Simulation summary

[r2SCAN+D3(BJ)] MgZn2Ga2O6 [No. 160]: me* = 0.26 m_e
[DFT (PBEsol)] Rb2SrSnS4 [No. 121], constrained to the K2SrSnS4 lattice (remark: without LO-TO splitting): ω_max(Γ) = 326 cm-1
[DFT (r2SCAN)] MgMnNi4Au2N2 [No. 139] (remark: not the ground state): net magnetization = 0.37 μ_B/atom
[DFT (r2SCAN)] Ba4GeP [P4/mmm], +5.4% shear strain between [110] and [001]: average nearest-neighbor distance ⟨dNN⟩ = 3.344 Å, shortest center-to-vertex distance in the P coordination polyhedron = 3.334 Å, largest P–ligand distance in the first coordination shell = 3.410 Å
[MACE-MPA-0 (machine-learned potential)] Rb2SiSe3 [P-1] (remark: doubtful): bulk modulus B0 = 14 GPa
[DFT (r2SCAN)] RuAu [No. 164]: phonon contribution to the basal-plane electrical resistivity at 300 K = 12.63 micro-ohm cm, phonon resistivity ρph parallel to c at T = 300 K = 35.02 micro-ohm cm, λep = 0.503, electron mean free path at 300 K = 6.259 nm
[DFT (r2SCAN)] half-Heusler HfPtGe, under an applied pressure of 5 GPa: lowest ω_opt(Γ) (< 0 if imaginary) = 181.9 cm-1, mean κ_lat (T = 300 K) = 21.84 W/(m K), Tr(κL)/3 at 300 K with zero isotopic mass variance = 22.53 W/(m K)
[optB86b-vdW] NiCu2Zn [No. 123]: E_f = -0.13 eV atom⁻¹
[hybrid DFT (HSE06)] cubic CaSiO3 perovskite [Pm-3m], +1.5% biaxial strain in the (110) plane: calculated lowest direct bandgap = 6.482 eV, E_strained − E_unstrained = 6.999 meV/atom, mean in-plane stress (negative in compression) = 8.019 GPa
[MS0] PbRhCl6 [No. 166], constrained to the BaRhCl6 lattice: net magnetization = 0.12 μ_B/atom
[ωB97X] AgAuAl2O4 [No. 187], +2% strain applied along the [0001] axis: calculated lowest direct bandgap = 7.060 eV
[B1WC] tetragonal LaVO4: calculated band-gap energy = 4.42 eV [measured: LaVO4 (P21/c): optical gap = 3.4 eV (roughly, from a Tauc plot that assumes an indirect gap, at room temperature, by diffuse reflectance, on a polycrystal)]
[DFT (r2SCAN)] Ti4C2AsSe [No. 187]: volume per atom = 13.3 Å3/atom
[MACE-MPA-0 (machine-learned potential)] TaW2Ti [No. 44]: E_f = -0.07 eV atom⁻¹
[DFT (PBEsol)] ordered Ta0.25Nb0.75Pd2 [No. 12]: polycrystalline longitudinal sound velocity = 5.372 km s⁻¹, polycrystalline transverse sound velocity = 2.736 km s⁻¹, Debye temperature from elastic wave velocities = 368.0 K
[hybrid DFT (HSE06)] Zn4Ag3 [No. 139]: volume per atom = 16.0 Å3/atom